Simulation summary

1. La2CCl2 (P-3m1), lattice parameters set to Gd2CCl2 values: HISS mean electron mass 0.44 electron masses
2. Mn2Hf2CSi2 (I4/mmm): HSE (remark: doubtful) lowest optical phonon at the zone centre (negative if imaginary) 98.50 cm⁻¹
3. ScGa3C3 (P63/mmc): r²SCAN volume 12 Å³ per atom
4. FeCoAl (I4mm): SevenNet-0 (machine-learned potential) (remark: doubtful: it relaxed to a cell whose proportions differ from the given one's by over 8%) shear modulus (Hill average) 61.09 GPa, Young's modulus (Hill average) 164.2 GPa, elastic constant C11 232.1 GPa, elastic constant C12 183.3 GPa, elastic constant C13 143.1 GPa, elastic constant C33 198.9 GPa
5. Pb4GeSTe4 (I4mm): GGA-PBEsol energy of formation -0.3 eV per atom
6. CsVSe2 (C2/c), spins alternating (110) planes: LDA density of states within about 0.4 eV of the Fermi level 0.595 states/eV per atom, largest spin moment on one atom 0.525 μB
7. Cr4AlN3 (P63/mmc): MS1 density of states within about 0.4 eV of the Fermi level 0.350 states/eV per atom, spin polarisation near the Fermi level -8.84 %, largest spin moment on one atom 2.709 μB
8. Hf4TiPt3 (Cmmm): GAM density of states within about 0.2 eV of the Fermi level 1.347 states/eV per atom
9. K2UO4 (I4/mmm): revTPSS volume 18 Å³ per atom [lab value: volume 17.62 Å³/atom (diffraction)]
10. C8H6N2O2Se4 (P-1), lattice parameters set to C8H6N2O2S4 values: rVV10 calculated smallest direct gap 0.450 eV
11. Cd2Be2SeTe3 (P3m1): HSE energy of formation -0.4 eV per atom
12. Mg2PbSnS4 (P2/m): TASK (remark: doubtful) mean electron mass 0.35 electron masses
13. RhCo2Ir2Al5 (P4/mmm): HSE density of states within about 0.2 eV of the Fermi level 0.167 states/eV per atom, spin polarisation near the Fermi level 3.73 %, largest spin moment on one atom 1.278 μB
14. Au3B2 (Imma): PET-OMat-S (machine-learned potential) volume 15 Å³ per atom
15. BaIrGeO6 (P312), +1% (0001) biaxial strain: r²SCAN (remark: doubtful: the average over energy may be far from the value at the Fermi level itself, and can even change the other way) density of states within about 0.2 eV of the Fermi level 0.184 states/eV per atom
16. HfFe5 (F-43m), -1% (001) biaxial strain: HSE net moment 2.0 μB per atom